Calculated properties

| Crystal | Symmetry | System | observed | Method | Remark | Result |
|---|---|---|---|---|---|---|
| PtS | P42/mmc | - | - | r²SCAN | - | bulk modulus B0 145 GPa |
| B19 TiAu | Pmma | -3% biaxial strain in the (100) plane | unstrained TiAu (orthorhombic Pmma): ordered moment = 0.15 μB (for Ti, neutron diffraction) | AM05+SOC | - | electronic density of states near the Fermi level (within about 0.2 eV) 1.130 states/eV per atom; maximum spin magnetic moment on a single atom 0.320 μB; largest magnitude of the atomic orbital moment μL 0.005 μB |
| Cs3RbTlBr5 | P1 | - | - | HSE06 | - | Voigt–Reuss–Hill shear modulus 5.47 GPa; isotropic Young's modulus in the Voigt–Reuss–Hill (VRH) scheme 14.07 GPa; ω_max(Γ) of the simulation cell 82.48 cm^-1; ΔE_mix vs. I4 Cs4TlBr5 and I4 Rb4TlBr5 2.898 meV/atom; Voigt-Reuss-Hill Poisson ratio ν_VRH 0.287; polycrystalline longitudinal sound velocity 2.162 km s⁻¹ |
| MnSi2 | P6422 | - | - | PBEsol | - | elastic stiffness c13 140.0 GPa; elastic stiffness c33 349.6 GPa; elastic stiffness c44 78.28 GPa; maximum spin magnetic moment on a single atom 1.063 μB; Voigt-Reuss-Hill Poisson ratio ν_VRH 0.279; polycrystalline longitudinal sound velocity 8.072 km s⁻¹ |
| LuAt3 | Cmcm | - | - | DD-r2SCANH | - | calculated minimum direct band gap 3.196 eV |
| YHBrI | P63mc | - | - | HSE06+BSE | - | BSE refractive index at 589 nm 2.458 |
| YGa2Ge2 | P-3m1 | - | - | HSE06 | - | electronic density of states near the Fermi level (within about 0.2 eV) 0.229 states/eV per atom |
| Ca4PAsO | I4mm | - | - | r²SCAN | doubtful: two programs disagree under PBEsol | directionally averaged hole effective mass (harmonic mean) 0.422 m_e |
| HfSi | Cmcm | - | - | LDA | - | electronic density of states near the Fermi level (within about 0.2 eV) 0.246 states/eV per atom; Fermi velocity averaged over the Fermi surface 5.537 10⁵ m/s |
| Ba2SrCa3Mg6 | C2/m | - | - | PBEsol | - | crystal density 2.569 g/cm3; average distance from each atom to its closest neighbor 3.496 Å; a-axis length 11.48 Å; lattice constant b 8.234 Å; c lattice constant 9.140 Å; β (conventional cell) 109.9 ° |
| AlB4N5 | I-4m2 | +2% strain along the [110] axis, no transverse cell relaxation | - | GW (G₀W₀@r2SCAN) | - | calculated energy gap 4.75 eV |
| Cu2SiO4 | I-42d | +1.6% biaxial strain in the (001) plane, other dimensions held | - | PBEsol | doubtful | strain energy per atom 5.795 meV/atom; direction-averaged in-plane stress σip (positive for tension) 4.852 GPa |
| TiHf2Nb3C3 | R3 | fixed TiTa2Nb3C3 cell | - | r²SCAN | - | average distance from each atom to its closest neighbor 2.165 Å; Hf-site bond length averaged over the 3 nearest neighbours 2.233 Å |
| ordered Cs0.75K0.25H | Pm-3m | - | - | LDA | - | mean atomic volume 27.0 Å3/atom |
| Ga2NSb | Pmc21 | at 6 GPa | - | LDA | - | electronic density of states near the Fermi level (within about 0.2 eV) 0.208 states/eV per atom |
| YScSn | P4/nmm | - | - | r²SCAN | - | a-axis length 4.416 Å; c lattice constant 8.153 Å; crystal density 5.275 g/cm3; average distance from each atom to its closest neighbor 3.114 Å |
| ZrCu2Sn2 | I4/mmm | - | - | MACE-MPA-0 (machine-learned potential) | - | elastic stiffness c11 78.35 GPa; elastic stiffness c12 114.2 GPa; elastic stiffness c13 89.35 GPa; elastic stiffness c33 127.2 GPa; elastic stiffness c44 9.71 GPa |
| GeSn2Te2Se | C2 | - | - | HSE06 | - | calculated energy gap 0.33 eV |
| Zr2S | P-3m1 | - | - | GFN1-xTB (tight binding) | - | electronic density of states near the Fermi level (within about 0.2 eV) 3.746 states/eV per atom; Fermi velocity averaged over the Fermi surface 0.633 10⁵ m/s |
| RuW2C2N | Amm2 | - | - | PET-OMAD-S (machine-learned potential) | without LO-TO splitting | highest phonon wavenumber at q = 0 (without LO–TO splitting) 709 cm^-1 |
| CoNi5 | Cmmm | - | - | r²SCAN | without LO-TO splitting | highest phonon wavenumber at q = 0 (without LO–TO splitting) 297 cm^-1 |
| TiAl3-type NbGa3 | - | uniaxial [001] strain of +0.8% | - | PET-OMat-S (machine-learned potential) | - | strain energy per atom 0.747 meV/atom; applied uniaxial stress (σ > 0 for tension) 1.857 GPa |
| ordered Ta0.5Nb0.5Co3 | Fm-3m | - | - | r²SCAN | - | electron-phonon mass enhancement parameter λ 0.174; conduction-electron mean free path at 300 K 13.44 nm |
| Rb2NaAgTiS4 | C222 | - | - | r²SCAN | - | crystal density 3.086 g/cm3; average distance from each atom to its closest neighbor 2.632 Å; a-axis length 6.593 Å; lattice constant b 13.24 Å; c lattice constant 5.890 Å; S-site bond length averaged over the 3 nearest neighbours 2.519 Å |
| Ir2RhCo2 | Cmcm | - | - | PBEsol | - | net magnetic moment μ 0.42 μB per atom |
| AuCu3O2 | P2 | - | - | MACE-MPA-0 (machine-learned potential) | without LO-TO splitting | highest phonon wavenumber at q = 0 (without LO–TO splitting) 571 cm^-1 |
| TiMo3B4 | Pmm2 | on the lattice of TiNb3B4 | - | r²SCAN | - | electronic density of states near the Fermi level (within about 0.2 eV) 0.408 states/eV per atom |
| Mg3Hf2ZrO9 | Cmmm | - | - | SCAN | doubtful: it includes the strain energy of another functional's geometry | formation energy per atom -2.96 eV per atom |
| AlPO4 | P2/c | - | AlPO4 (P3121): volume = 12.86 Å³/atom (diffraction) | r²SCAN | - | mean atomic volume 7.9 Å3/atom |
| ordered HfTe2.5Se0.5 | Pm | - | - | HSE06+D3(BJ) | - | mean atomic volume 25.7 Å3/atom |
| PbSc2S4 | R-3m | - | PbSc2S4 (Pnma): volume = 21.40 Å³/atom (diffraction) | rev-vdW-DF2 | - | mean atomic volume 22.8 Å3/atom |
| NaSnH | Ama2 | - | - | PET-OMAD-S (machine-learned potential) | - | bulk modulus B0 20 GPa |